Computed values

ordered In0.5Ga0.25Al0.25Se [C2], +3% equibiaxial strain in (001) | DFT-r2SCAN (remark: without LO-TO splitting) | ω_max(Γ) 360 cm-1
silicon carbide (SiC) [P42/mnm], -3% axial strain along [100] at fixed cross-section | vdW-DF3-opt1 | energy difference ΔE with respect to the unstrained lattice 11.28 meV atom⁻¹ | uniaxial normal stress (compression negative) -10.75 GPa
bismuth selenobromide (BiSeBr) [P63mc], +0.75% equibiaxial strain in (0001) | r2SCAN+D3(BJ) | theoretical energy band gap 1.57 eV [experimental value: unstrained BiSeBr (Pnma): band gap = 1.5 eV (experimental value quoted from Springer Materials)]
Co2AgAl [P3m1] | DFT-PBEsol | K0 154 GPa
AgIn2SnBi [P3m1] | MS2 | N(E) within ~0.2 eV of EF 0.472 states/eV per atom
hcp nickel [P63/mmc], shear strain of +1.5% between the [1-100] and [11-20] directions | CHGNet 0.3.0 (machine-learned potential) | lowest zone-centre optic mode frequency (negative when imaginary) 159.1 cm-1
Ta2W2Re [I4mm] | DFT-PBEsol | formation energy -0.18 eV per atom
ordered CaSe0.5Te0.5 [R3m] | DFT-HSE06 | theoretical energy band gap 2.36 eV
GaBiSbInO6 [R3], at p = 2 GPa | DFT-HSE06 | theoretical energy band gap 4.32 eV
BaPdNiSi [R3m], lattice fixed to that of BaPdNiGa | r2SCAN+rVV10 | N(E) within ~0.2 eV of EF 0.634 states/eV per atom | Fermi-surface average of vF 4.826 10⁵ m/s
yttrium orthoaluminate (YAlO3) [Imma] | r2SCAN+D3(BJ) | mean atomic volume 10.0 Å³ per atom [experimental value: YAlO3 (P63/mmc): volume = 12.34 Å³/atom (diffraction)]
copper aluminum sulfide (CuAlS2) [P42/m] | PET-OMAD-S (machine-learned potential) | mean atomic volume 22.5 Å³ per atom [experimental value: CuAlS2 (I-42d): volume = 18.57 Å³/atom (diffraction)]
BaMg5P4 [P-3m1] | DFT-r2SCAN | lowest zone-centre optic mode frequency (negative when imaginary) 74.93 cm-1 | mean high-frequency relative permittivity 7.684 | n∞ (orientational average) 2.772
titanium orthosilicate (TiSiO4) [Cmmm] | rigid-ion Morse (force field) (remark: without LO-TO splitting) | ω_max(Γ) 953 cm-1
hexagonal tungsten disilicide, +1% axial strain along [1-100] at fixed cross-section | MACE-MPA-0 (machine-learned potential) (remark: without LO-TO splitting) | ω_max(Γ) 424 cm-1 [experimental value: WSi2 (I4/mmm): highest zone-centre phonon = 450 cm⁻¹ (film, Raman scattering)]
cubic cadmium(II) sulfide [F-43m] | DFT-r2SCAN | maximum phonon frequency at Γ (simulation cell) 286.4 cm-1
Rb2NaAsF6 [Fm-3m] | DFT-HSE06 | theoretical minimum vertical band gap 6.082 eV
BaCoSiO6 [P312], on the lattice of BaIrSiO6 | DFT (LDA) | largest on-site spin moment 1.321 μB
Ir5Al4Ge [P4/mmm], uniaxial strain ε = +1% along [110] | DFT-PBEsol (remark: doubtful) | N(E) within ~0.2 eV of EF 0.350 states/eV per atom
herzenbergite (tin(II) sulfide), -2.25% equibiaxial strain in (001) | DFT-r2SCAN | mean atomic volume 25.2 Å³ per atom [experimental value: unstrained SnS (Pnma): volume = 24.31 Å³/atom (diffraction)]
Li2CdSnBr6 [R3] | TASK | theoretical minimum vertical band gap 3.752 eV
ZrNiCuAl [P-3m1] | r2SCAN+rVV10 | mean atomic volume 14.8 Å³ per atom
gamma′-gallium(II) selenide | mTASK | theoretical energy band gap 2.29 eV [experimental value: GaSe (phase not stated): band gap = 2.05 eV (298 K)]
Pd3Ga2 [I4/mmm] | LAK | N(E) within ~0.2 eV of EF 0.305 states/eV per atom
KLi2F3 [Immm] | DFT-HSE06 | K0 51 GPa
Mg4Si3GeN8 [P1] | DFT-PBEsol | mean atomic volume 10.9 Å³ per atom
Ge2SeS2 [Cc] | DFT-PBEsol | ρ 3.253 g/cm3 | avg. NN distance rNN 2.285 Å | lattice parameter along the a axis 7.245 Å | b lattice parameter 15.16 Å | unit-cell edge length c 6.043 Å | conventional unit cell angle β 117.5 °
AlGa3GeO8 [Cm] | DFT-PBEsol | K0 165 GPa
Ca2VO3 [Immm], uniaxial strain ε = -0.8% along [010] | r2SCAN+D3(BJ) | magnetic moment per atom 0.00 Bohr magnetons per atom
Mg2HgZn3S6 [P3m1] | DFT (LDA) | mean atomic volume 21.0 Å³ per atom
ZrPtPb [F-43m] | DFT-PBEsol | CBM effective mass 0.78 m₀
CoCrN2 [P63mc], lattice fixed to that of CoMoN2 | DFT-HSE06 | N(E) within ~0.2 eV of EF 0.046 states/eV per atom | spin polarisation near the Fermi level -18.41 % | largest on-site spin moment 2.404 μB